Computed values

We ran HSE12s+SOC on LiZr4In (Cmmm) and found that its volume is 22.4 Å³ per atom.

Experiment gives BaO6Br2 (C2/c) a volume of 17.99 Å³/atom (diffraction). When monoclinic BaO₆Br₂ (#15) is calculated with DFT-r2SCAN, the volume is 18.2 Å³ per atom.

When rhombohedral Hf₃Mo₂C₂N₃ (#160) (external pressure of 7.5 GPa) is calculated with SevenNet-l3i5 (machine-learned potential), the volume is 11.1 Å³ per atom.

When orthorhombic SrTaNO₂ (#46) ((001) biaxial strain, ε = -4.5%) is calculated with DFT-r2SCAN, the volume is 12.7 Å³ per atom.

When rhombohedral CaGa₂ (#166) is calculated with DFT-r2SCAN, the volume is 24.5 Å³ per atom.

When tetragonal Ti₂RuGe₂ (#127) is calculated with DFT-PBEsol, the volume is 15.1 Å³ per atom.

We ran DFT-r2SCAN on Ni3Cu3Ga2 (Pmmm) (-3% biaxial strain in the (010) plane) and found that its volume is 11.2 Å³ per atom.

When orthorhombic Nb₃V (#63) (-3% [001] uniaxial strain) is calculated with SevenNet-0 (machine-learned potential), the volume is 17.3 Å³ per atom.

We ran DFT-PBEsol on ScAl2Ga2N5 (C2) (remark: doubtful: it relaxed to a cell whose proportions differ from the given one's by over 8%) and found that its volume is 11.5 Å³ per atom.

When hexagonal KAt (#194) is calculated with MS-B86bl, the volume is 66.6 Å³ per atom.

We ran rev-vdW-DF2 on NbSn2S5Se (P3m1) and found that its volume is 22.1 Å³ per atom.

We ran MACE-MPA-0+D3(BJ) (machine-learned potential) on hexagonal LuSeH (#187) and found that its volume is 15.1 Å³ per atom.